Simulation summary

Within HSE, alpha-PbO (P4/nmm) is found to have a calculated min. direct gap of 3.263 eV. When it is measured, the smallest direct gap is 2.84 eV (300 K, optical absorption). Within r²SCAN, wolframite-type TaInO₄ ((001) biaxial strain, ε = +1%) is found to have a calculated min. direct gap of 4.357 eV.